Task: estimate the GGA-PBE result for LiAgF2 (space group Pmn2_1).
Answer: mean atomic volume 13.6 Å^3/atom

When CdTe (F-43m) is measured, the volume is 34.01 Å³/atom (diffraction).
Q: What does r2SCAN meta-GGA give for wurtzite cadmium(II) telluride (space group P6_3mc)?
A: The mean atomic volume is 35.0 Å^3/atom.